DFT results

According to HISS, Mo5Ge3 (I4/mcm) (+1.5% uniaxial strain along [001], other dimensions held) has a calculated band gap of 0.00 eV. As measured, unstrained Mo5Ge3 (I4/mcm) has a band gap of 0 eV (metallic, no gap).
According to HISS+SOC, In2Si2O7 (C2/m) has a calculated band gap of 5.77 eV.
According to HISS, TiRh4Zn2Ge (P4/mmm) (P4/mmm-type order, 100% pairs of dissimilar atoms) has a calculated band gap of 0.00 eV.
According to HSE06, InGa6As7 (R3) has a calculated band gap of 1.10 eV.
According to AM05, orthorhombic MnCoSi (Pnma) has a calculated band gap of 0.00 eV.
At the HSE06 level, NaSrHgBi (F-43m) (-4.5% isotropic strain within the (001) plane) shows a calculated band gap of 0.43 eV.
According to HSE06, Y3GaO6 (Cmc2_1) (+2% biaxial strain parallel to (001), zero out-of-plane strain) has a calculated band gap of 5.24 eV. In the lab, unstrained Y3GaO6 (Cmc21) shows a band gap of 5.49 eV (powder, UV-visible absorption).
At the rVV10 level, CH4N2S (Pmc21) shows a calculated band gap of 3.13 eV.
At the rev-vdW-DF2 level, CSe2 (Pbcn) shows a calculated band gap of 1.89 eV.
According to LDA, PtTa2Te6 (C2/m) (on the lattice of PtV2Te6) has a calculated band gap of 0.00 eV.
At the LDA level, NbSn2Se2S4 (C2/m) (-1.5% isotropic strain within the (001) plane) shows a calculated band gap of 0.00 eV.
According to r2SCAN, CdPb3Zn4Se8 (P3m1) (fixed CdHg3Zn4Se8 cell) has a calculated band gap of 0.87 eV.
According to HSE06, Zr4Pt4SnGeSi2 (Pm) has a calculated band gap of 1.53 eV.
At the r2SCAN level, WMo2Se4Te2 (P-6m2) shows a calculated band gap of 0.55 eV.
According to evGW0@PBEsol, BaWO4 (I4_1/amd) has a calculated band gap of 7.41 eV.
According to HSE06, Mg2SnHg2Se5 (R3m) has a calculated band gap of 0.00 eV.